DFT results

PBEsol+DMFT run on intermetallic FeCoPd2 in I4/mmm, No. 139 finished: largest long-lived d-shell local moment in the paramagnetic state = 2.856 μ_B, maximum equal-time d-shell moment = 2.983 μ_B
r2SCAN+rVV10 run on intermetallic Fe6Co3Pt4Ni3 in Cmmm, No. 65, Al-on-Fe substitution (next to 2 Co, 4 Fe, 2 Ni and 4 Pt), 1 out of 12 finished: density of electronic states g(E) within roughly 0.4 eV on either side of the Fermi level = 0.554 states/eV per atom, spin polarization near the Fermi level = -56.87 %, total magnetization of the cell = 52 μ_B, maximum local spin moment = 3.215 μ_B
r2SCAN run on silver copper manganese selenide (AgCu2MnSe4) in I-42m, No. 121, Cd-on-Ag substitution, 1 out of 4 (remark: doubtful: it includes the strain energy of another functional's geometry) finished: ΔE_sub = -1.41 eV
PBEsol run on HInO2 in P213, No. 198, neutral H-site vacancy, 64-atom supercell, referenced to the pure elements finished: defect formation energy = 2.76 eV
HSE06 run on Hf3S4Se6Ti2, isolated sheet (remark: doubtful) finished: VBM depth below vacuum = 6.06 eV
r2SCAN run on intermetallic Mg2La3Au3Sn in Amm2, No. 38 finished: a-axis lattice constant = 4.360 Å, b lattice parameter = 13.26 Å, lattice constant c = 7.889 Å
PBEsol run on intermetallic Mo3Al8 in C2/m, No. 12, Au-on-Mo substitution (11-fold site), 1 out of 9 finished: density of electronic states g(E) within roughly 0.4 eV on either side of the Fermi level = 0.299 states/eV per atom
PBEsol+D3 run on Cd2OSe in Pnma, No. 62, (100)-oriented surface, film thickness 15.0 Å finished: VBM depth below vacuum = 5.03 eV
HSE06@PBE run on ZrSe2 (zirconium(IV) selenide) in Pca21, No. 29, (100)-oriented surface, film thickness 10.0 Å finished: electron affinity χ = 2.83 eV; vs lab value: ZrSe2 (P-3m1): electron affinity 5.02 eV ((001) face, photoemission threshold minus known band gap)
r2SCANh run on In3NP2 in P3m1, No. 156 finished: calculated largest eigenvalue gap in the neighborhood of the Fermi level = 0.224 eV, calculated electronic gap between occupied and empty levels = 0.224 eV
r2SCAN run on lanthanum zinc tin germanide (La2Zn4SnGe3) in P-4m2, No. 115, neutral Zn-site vacancy (site 3 of 3), 30-atom simulation cell finished: density of electronic states g(E) within roughly 0.4 eV on either side of the Fermi level = 0.267 states/eV per atom
r2SCAN run on lithium cadmium indium selenide (LiCdInSe3) in Cm, No. 8 finished: a-axis lattice constant = 14.10 Å, b lattice parameter = 4.235 Å, lattice constant c = 6.020 Å
r2SCAN+D3(BJ) run on SbTe2Ti2 in R-3m, No. 166 finished: density of electronic states g(E) within roughly 0.2 eV on either side of the Fermi level = 0.604 states/eV per atom
PBEsol+SOC run on PuTe (plutonium telluride) in Fm-3m, No. 225, (110)-oriented surface, film thickness 10.9 Å finished: electron work function = 3.08 eV
PBEsol run on intermetallic UPt in Cmcm, No. 63, (001)-oriented surface, film thickness 6.0 Å finished: avg. NN distance rNN = 2.610 Å, extent of the slab's atomic coordinates along the surface normal = 3.851 Å, minimum interatomic distance = 2.579 Å
HSE03 run on manganese gold germanide (MnAu14Ge) in Amm2, No. 38, neutral Au interstitial, 32-atom simulation cell finished: density of electronic states g(E) within roughly 0.4 eV on either side of the Fermi level = 0.265 states/eV per atom, spin polarization near the Fermi level = 0.14 %, total magnetization of the cell = 9.059 μ_B, maximum local spin moment = 4.484 μ_B